Computed values

According to DFT-r2SCAN, Na4IrO4 (C2/m, #12) (remark: without LO-TO splitting) has a highest Γ-point phonon frequency of 755 cm^-1.

At the HSE06+D3 level, ScFBrI (R3m) (remark: without LO-TO splitting) shows a highest Γ-point phonon frequency of 337 cm^-1.

At the DFT (LDA) level, Cu2ZnSnS4 (I-4, #82) (remark: without LO-TO splitting) shows a highest Γ-point phonon frequency of 352 cm^-1. When it is measured, the highest zone-centre phonon is 352 cm⁻¹ (single crystal, polarised Raman scattering).

At the r2SCAN+D3(BJ) level, Cu2SnCl6 (R3, #146) ((0001)-plane biaxial strain: -1.5%) (remark: without LO-TO splitting) shows a highest Γ-point phonon frequency of 304 cm^-1.

At the DFT-PBEsol level, CaIrNiSi2 (I-4m2, #119) (remark: without LO-TO splitting) shows a highest Γ-point phonon frequency of 409 cm^-1.

At the DFT-r2SCAN level, Li2Ta2SeS3 (P3m1, #156) (uniaxial strain ∥ [1-100]: -0.75%) (remark: without LO-TO splitting) shows a highest Γ-point phonon frequency of 453 cm^-1.

At the DFT-r2SCAN level, SrCaAuBi (F-43m, #216) (remark: without LO-TO splitting) shows a highest Γ-point phonon frequency of 144 cm^-1.

According to DFT-r2SCAN, Ti4ZnCoN2 (Amm2, #38) ((010)-plane biaxial strain: -2.4%) (remark: without LO-TO splitting) has a highest Γ-point phonon frequency of 672 cm^-1.

At the DFT-HSE06 level, Zr3Ti6CN2 (C2/m, #12) ((001)-plane biaxial strain: +2.4%) (remark: without LO-TO splitting) shows a highest Γ-point phonon frequency of 643 cm^-1.

According to DFT-PBEsol, ZrNi4Au (F-43m) (remark: without LO-TO splitting) has a highest Γ-point phonon frequency of 375 cm^-1.

At the WC level, TiN (P-62m, #189) (remark: without LO-TO splitting) shows a highest Γ-point phonon frequency of 708 cm^-1.

According to DFT-HSE06, ZnInAlSeTe3 (P1, #1) (remark: without LO-TO splitting) has a highest Γ-point phonon frequency of 337 cm^-1.

At the DFT-HSE06 level, ZnGaAlS2O2 (C2, #5) (remark: without LO-TO splitting) shows a highest Γ-point phonon frequency of 709 cm^-1.

At the DFT-PBEsol level, Y2Pd4SnSi3 (Amm2) (on the lattice of Y2Mn4SnSi3) (remark: without LO-TO splitting) shows a highest Γ-point phonon frequency of 468 cm^-1.

At the DFT-PBEsol level, VNb2CN2 (I4/mmm, #139) (remark: without LO-TO splitting) shows a highest Γ-point phonon frequency of 782 cm^-1.

According to DFT-PBEsol, Cd3BeS3Te (R3m, #160) (remark: without LO-TO splitting) has a highest Γ-point phonon frequency of 464 cm^-1.

According to DFT-PBEsol, Mo2Cu (I4/mmm, #139) (remark: without LO-TO splitting) has a highest Γ-point phonon frequency of 232 cm^-1.

According to DFT-PBEsol, SrIn2I4 (C2/m, #12) (remark: without LO-TO splitting) has a highest Γ-point phonon frequency of 132 cm^-1.

According to DFT-r2SCAN, Cd6S5Se (C2/m) (remark: without LO-TO splitting) has a highest Γ-point phonon frequency of 268 cm^-1.

At the Stillinger-Weber (force field) level, Hg2ZnSeTe2 (Imm2, #44) (uniaxial strain ∥ [100]: -2.4%) (remark: without LO-TO splitting) shows a highest Γ-point phonon frequency of 298 cm^-1.

At the DFT-PBEsol level, ordered NbAs0.25P0.75 (C2, #5) ((001)-plane biaxial strain: +0.75%) (remark: without LO-TO splitting) shows a highest Γ-point phonon frequency of 396 cm^-1.

According to PET-OMAD-S+D3(BJ) (machine-learned potential), GaBP2 (P3m1) (-1.5% biaxial strain in the (0001) plane) (remark: without LO-TO splitting) has a highest Γ-point phonon frequency of 738 cm^-1.

At the DFT-HSE06 level, LaCuO (P4/nmm, #129) (with the lattice vectors of LaAuO) (remark: without LO-TO splitting) shows a highest Γ-point phonon frequency of 444 cm^-1.

At the DFT-HSE06 level, Tl2HgSiSe4 (I-42m, #121) ((100)-plane biaxial strain: +3%) (remark: without LO-TO splitting) shows a highest Γ-point phonon frequency of 406 cm^-1.